DFT results

Formula & Space group & System & measured & Functional & Remark & Result \\
\hline
SiC & P3m1, #156 & P replacing Si (site 3 of 5), site fraction 1/20 & undoped SiC (8-layer polytype, P63mc): band gap = 2.8 eV (optical) & GGA-PBE & - & calculated widest DOS gap near the Fermi level E$_{F}$ 1.666 eV; calculated energy gap between occupied and unoccupied states 0.000 eV \\
MgZnSSe & P3m1 & (11-20) surface, 8.1 Å film & - & GGA-PBE & - & VBM depth below vacuum 6.16 eV \\
HfTiCN & P4/mmm, #123 & - & - & PET-MAD-S 1.6 (machine-learned potential) & - & average volume per atom 11.0 Å^3/atom \\
Li$_{4}$PH(001) slab & I4$_{1}$/a, #88 & slab thickness = 12.1 Å & - & MS2 & - & VBM depth below vacuum 3.46 eV \\
SnInPd & P3m1, #156 & - & - & r²SCAN & - & N(E) within ~0.2 eV of E$_{F}$ 0.349 states/eV per atom; average Fermi velocity 8.834 10⁵ m/s \\
AgKBr$_{2}$(10$\bar{1}$0) slab & P$\bar{3}$m1, #164 & slab thickness = 11.0 Å & - & GGA-PBEsol & - & surface energy σ 0.13 J/m^2 \\
Si4Ge3C & P-43m & - & - & GFN1-xTB (tight binding) & - & N(E) within ~0.4 eV of E$_{F}$ 0.169 states/eV per atom; excess enthalpy over a mechanical mixture of F$\bar{4}$3m SiC and F$\bar{4}$3m SiGe 138.4 meV per atom \\
Os$_{2}$Hf & P6$_{3}$/mmc, #194 & Zr replacing Hf, site fraction 1/12 & - & PW91 & doubtful: it includes the strain energy of another functional's geometry & ΔE$_{sub}$ 0.00 eV \\
HgTe(10$\bar{1}$0) slab & P3$_{2}$21, #154 & slab thickness = 9.6 Å & bulk HgTe (zincblende, F-43m): band gap = 0.0 eV (298 K, zero-gap, direct) & HSE06@PBE & - & calculated band gap 1.25 eV \\
BaGeF$_{6}$(11$\bar{2}$0) slab & R$\bar{3}$m, #166 & slab thickness = 11.2 Å & - & PET-OMat-S (machine-learned potential) & - & surface energy σ 0.22 J/m^2 \\
TiGe$_{2}$O$_{6}$ & C2, #5 & - & - & PBE0 & doubtful: it includes the strain energy of another functional's geometry & excess enthalpy over a mechanical mixture of P3121 GeO$_{2}$ and P3121 TiO$_{2}$ -2.955 meV per atom \\
zinc-blende BP & F$\bar{4}$3m, #216 & - & shear modulus = 136 GPa, Young's modulus = 324 GPa, C11 = 354 GPa (single crystal, picosecond interferometry at room temperature), C12 = 100 GPa (zincblende, 298 K, Brillouin scattering), C44 = 190 GPa (single crystal, picosecond interferometry at room temperature), Poisson's ratio = 0.19 & revPBE+D3 & - & polycrystalline shear modulus in the Voigt-Reuss-Hill approximation 165.2 GPa; modulus of elasticity (Hill average) 371.0 GPa; second-order elastic constant C$_{11}$ 343.1 GPa; second-order elastic constant C$_{12}$ 74.66 GPa; second-order elastic constant C$_{44}$ 189.7 GPa; Poisson's ratio (Hill) 0.123 \\
α-InCuSe$_{2}$(110) slab & - & slab thickness = 8.2 Å & - & PBE+D3(BJ) & doubtful: it includes the strain energy of another functional's geometry & surface energy σ 0.56 J/m^2 \\
orthorhombic SnSrO$_{3}$(001) slab & Pnma, #62 & slab thickness = 8.7 Å & - & rigid-ion Morse (force field) & - & surface energy σ 1.70 J/m^2 \\
CsAsO$_{2}$ & Pbcm, #57 & - & - & PBE+D3(BJ) & - & formation energy from the elements -1.53 eV atom⁻¹ \\
CaBrCl & P2/m, #10 & - & - & HSE06@PBE & - & calculated smallest valence-to-conduction band gap at the same k-point 6.356 eV \\